Simulation summary

[DD-RSH-CAM] CdLiRbSe2 (space group I-4m2): calculated energy gap = 3.05 eV
[r²SCAN] Mn2BeMgTe4 (space group Cm): net magnetic moment μ = 0.00 μB per atom
[MACE-MPA-0 (machine-learned potential)] GaIn4B2P7 (space group Imm2): wavenumber of the lowest-lying optical phonon at the Brillouin zone centre (negative if imaginary) = 46.28 cm⁻¹
[revTPSS] Fe2Ga (space group P-3m1) (remark: doubtful: it includes the strain energy of another functional's geometry): E_form = -0.17 eV per atom
[r²SCAN] CuCoSb3 (space group P63mc): E_form = 0.13 eV per atom
[rVV10] TiZr2S2Se4 (space group P3m1), (0001) plane strained biaxially by +1%: ΔE vs. the undeformed cell = 1.749 meV atom⁻¹, average of the two in-plane principal stresses (tension taken as positive) = 1.203 GPa
[SG4] Hg2MgSTe2 (space group P3m1): volume per atom = 30.4 Å³/atom
[MACE-MPA-0 (machine-learned potential)] Cu3SbS4 (space group P-43m): wavenumber of the lowest-lying optical phonon at the Brillouin zone centre (negative if imaginary) = 71.11 cm⁻¹
[CHGNet 0.3.0+D3(BJ) (machine-learned potential)] AsS (space group C2/c), at 1.5 GPa (remark: doubtful: it relaxed to a cell whose proportions differ from the given one's by over 8%): volume per atom = 20.4 Å³/atom [expt.: AsS (C2/c) at ambient pressure: volume 25.36 Å³/atom (diffraction)]
[PET-MAD-S 1.6 (machine-learned potential)] SnMgCu4 (space group C2/m): E_form = 0.00 eV per atom
[PBEsol] FeInO4 (space group P21/c): net magnetic moment μ = 0.50 μB per atom
[PBEsol] Y4PtGa3 (space group Imm2): D(E) averaged from about 0.2 eV below to about 0.2 eV above E_F = 0.749 states/eV per atom